Task: estimate the HSE12s result for Mg2HfGeSe6 (space group R3).
Answer: calculated lowest direct band-gap energy E_dir 0.855 eV

Task: estimate the HLE17 result for Zn3Ca2Se4Te (space group R3m, rhombohedral).
Answer: calculated lowest direct band-gap energy E_dir 1.401 eV

Task: estimate the TPSSh result for Ca4N2ClI (space group P-6m2, hexagonal) (at 2 GPa).
Answer: calculated lowest direct band-gap energy E_dir 3.247 eV

Q: What does HSE06+D3(BJ) give for Ga2SeS (space group P3m1)?
A: The calculated lowest direct band-gap energy E_dir is 2.204 eV.

Task: estimate the HSE06 result for ZnAlAsSe (space group R3m).
Answer: calculated lowest direct band-gap energy E_dir 2.353 eV and hole conductivity effective mass (directional harmonic mean) 0.273 m_e

Q: What does rVV10 give for rhombohedral indium zinc sulfide (space group R3m, rhombohedral) (remark: doubtful: the gap is so narrow that the bands may be crossed or inverted)?
A: The calculated lowest direct band-gap energy E_dir is 0.081 eV.
In the lab, it shows an optical gap of 2.99 eV (from a fit that assumes a direct allowed transition, at 91 K, by optical absorption, on a single crystal).

Q: What does CAM-B3LYP give for Al2Ag2Se2TeS (space group P1, triclinic) (at 4 GPa)?
A: The calculated lowest direct band-gap energy E_dir is 5.141 eV.

Task: estimate the HSE06 result for HfGeO4 (space group I41/amd) (on the lattice of HfSiO4).
Answer: calculated lowest direct band-gap energy E_dir 6.993 eV

Task: estimate the r²SCANh result for Na2YSbO4 (space group P2/m).
Answer: calculated lowest direct band-gap energy E_dir 2.693 eV

Q: What does HSE06 give for magnesium metaphosphate (space group P-31m, trigonal) (with the lattice vectors of MgAs2O6)?
A: The calculated lowest direct band-gap energy E_dir is 5.813 eV.

Task: estimate the evGW0@r²SCAN result for trigermanium tetranitride (space group I-43d, cubic).
Answer: calculated lowest direct band-gap energy E_dir 3.783 eV

Task: estimate the HSE06 result for InKO2 (space group P63/mmc, hexagonal) (biaxial ε_∥ = +2%, (11-20) plane).
Answer: calculated lowest direct band-gap energy E_dir 3.579 eV, elastic strain energy 6.665 meV per atom and ⟨σ_∥⟩ (tension positive) 3.578 GPa